Simulation summary

compound  symmetry  case  method  remark  result  expt.
SrMg5Pd2  Immm  (010) surface, 4.1 Å film  DFT (r2SCAN)  -  calculated energy gap 0.00 eV  -
V2Mn3CoSi2  R3m  -  DFT-PBEsol  without LO-TO splitting  highest Γ-point phonon frequency 383 cm-1  -
LiTlZnSe$_{2}$  C2/m, No. 12  -  DFT (r2SCAN)  -  effective mass of electrons 0.29 m0  -
HgSe  Pmn2$_{1}$, No. 31  (110) surface plane, 7.8 Å thick layer  DFT (r2SCAN)  doubtful: it includes the strain energy of another functional's geometry  surface energy 0.04 J m-2  -
NbNi$_{2}$  Cmcm, No. 63  (001) surface plane, 11.0 Å thick layer  vdW-DF3-opt1  doubtful: it includes the strain energy of another functional's geometry  surface energy 2.25 J m-2  -
MgV$_{4}$AlC$_{2}$  P$\bar{6}$m2, No. 187  aluminum-site germanium, 1 out of 4  DFT (r2SCAN)  -  electronic density of states near the Fermi level (within about 0.4 eV) 0.633 states/eV per atom  -
CsRbHg3Sn2S8  P1  -  DFT (LDA)  -  effective mass of electrons 0.29 m0  -
Mg$_{4}$LaZn$_{8}$  C2/m, No. 12  neutral zinc-on-magnesium antisite defect (site 1 of 2), 26-atom supercell  vdW-DF  -  electronic density of states near the Fermi level (within about 0.4 eV) 0.301 states/eV per atom  -
HfTiNbSi$_{6}$  Imm2, No. 44  (110) surface plane, 9.1 Å thick layer  DFT (r2SCAN)  -  surface energy 1.54 J m-2  -
Tl$_{2}$InN$_{3}$O$_{6}$  C2, No. 5  -  vdW-DF  -  ΔE$_{f}$ -0.56 eV/atom  -
BaMnF$_{4}$  Cmc2$_{1}$, No. 36  (010) surface plane, 15.1 Å thick layer  hybrid DFT (HSE06)  not the ground state  net spin moment 0.83 μB per atom  -
ordered Sn$_{0.4}$Ge$_{0.6}$  Cm, No. 8  neutral germanium-on-tin antisite defect (site 1 of 4), 30-atom host supercell, Sn-rich regime  DFT (r2SCAN)  -  ΔE$_{f}$ 0.00 eV  -
NbS  P3m1, No. 156  niobium-site rhenium, 1 out of 18  DFT (r2SCAN)  -  unit-cell edge length a 3.293 Å; cell length c 3.321 Å; doped-site bond distance d$_{avg}$, averaged over the 6 nearest neighbours 2.548 Å; volumetric strain based on volume per atom -0.168 %  -
CsPSSe$_{2}$  Immm, No. 71  (110) surface plane, 22.7 Å thick layer  HISS  -  calculated minimum vertical band gap 2.899 eV  -
Ga3B5N4As4  Cm  neutral As-on-Ga antisite (next to 2 N), 32-atom cell, from the pure elements  DFT (r2SCAN)  doubtful  ΔE$_{f}$ 1.78 eV  -
InGaNAs  Pmc2$_{1}$, No. 26  (110) surface plane, 6.6 Å thick layer  hybrid DFT (HSE06)  -  E$_{vac}$ − E$_{VBM}$ 5.61 eV  -
stishovite (SiO2)  P42/mnm  (100) surface, 6.3 Å film  DFT-PBEsol  -  calculated energy gap 4.69 eV  bulk SiO2 (P42/mnm): optical gap = 8.75 eV (single crystal, 290 K, optical absorption threshold)
TlZnCl$_{3}$  Cc, No. 9  -  hybrid DFT (HSE06)  -  unit-cell edge length a 8.545 Å; unit-cell edge length b 10.89 Å; cell length c 7.146 Å  -
Hf$_{2}$Sb  Fmmm, No. 69  -  DFT (r2SCAN)  -  calculated density 12.14 g/cm^3; average nearest-neighbor distance ⟨d$_{NN}$⟩ 2.895 Å; mean bond length at the Sb site for 9-fold coordination 2.963 Å  -
HfPd$_{3}$Al$_{2}$  P$\bar{3}$m1, No. 164  (10$\bar{1}$0) surface plane, 3.8 Å thick layer  SevenNet-0 (machine-learned potential)  -  surface energy 1.76 J m-2  -
VMnGa  I4mm  -  DFT-PBEsol  -  elastic constant C$_{13}$ 143.9 GPa; elastic constant C$_{33}$ 285.5 GPa; elastic constant C$_{44}$ 93.22 GPa; Poisson's ratio ν$_{H}$ in the Hill approximation 0.298; polycrystalline longitudinal sound velocity 6.416 km s⁻¹; S-wave velocity of the polycrystalline material 3.441 km s⁻¹  -
Al$_{2}$Si$_{2}$O$_{7}$  C2/m, No. 12  (010) surface plane, 8.1 Å thick layer  hybrid DFT (HSE06)  -  calculated minimum vertical band gap 6.508 eV  -
SrBi$_{2}$O$_{4}$  C2/m, No. 12  strontium-site barium, 1 out of 4  HSE06+D3(BJ)  -  energy of substitution 0.22 eV  -
Cd2Zn3S3Se2  R3m  (11-20) surface, 8.0 Å film  HSEsol  -  EA 3.81 eV  -
MAX-phase Ti$_{2}$GaN  -  (10$\bar{1}$0) surface plane, 7.7 Å thick layer  DFT-PBEsol  -  surface energy 2.69 J m-2  -
ordered In$_{0.25}$Ga$_{0.25}$Al$_{0.5}$N  P$\bar{4}$2c, No. 112  nitrogen-site phosphorus, 1 out of 16  r2SCAN+D3(BJ)  -  calculated maximum gap around the Fermi energy 1.365 eV; calculated energy gap between occupied and unoccupied states 1.365 eV  -
LaScGeO5  C2/c  -  DD-r2SCANH  -  calculated maximum gap around the Fermi energy 6.898 eV; calculated energy gap between occupied and unoccupied states 6.898 eV  -
Pt$_{9}$AuCu$_{2}$  P4/mmm, No. 123  neutral gold vacancy, 48-atom supercell, referenced to the pure elements  DFT (r2SCAN)  -  ΔE$_{f}$ 0.68 eV  -
SrNb$_{2}$O$_{6}$  P2$_{1}$/c, No. 14  oxygen-site sulfur (site 5 of 6), 1 out of 24  MS1  doubtful: it includes the strain energy of another functional's geometry  energy of substitution 3.91 eV  -
ordered Hf$_{0.5}$Zr$_{0.375}$Ti$_{0.125}$  Pmn2$_{1}$, No. 31  (010) surface plane, 12.6 Å thick layer  hybrid DFT (HSE06)  doubtful  electronic density of states near the Fermi level (within about 0.2 eV) 0.437 states/eV per atom  -
wurtzite-stannite Cu$_{2}$ZnSiS$_{4}$  -  -  DD-PBE0  -  calculated maximum gap around the Fermi energy 2.538 eV; calculated energy gap between occupied and unoccupied states 2.538 eV  band gap = 2.99 eV (wurtz-stannite, indirect, E perpendicular to c, extrapolated to 0 K)
Sc$_{4}$WRu$_{5}$  P4/mmm, No. 123  (110) surface plane, 6.6 Å thick layer  DFT-PBEsol  doubtful  electronic density of states near the Fermi level (within about 0.2 eV) 1.022 states/eV per atom  -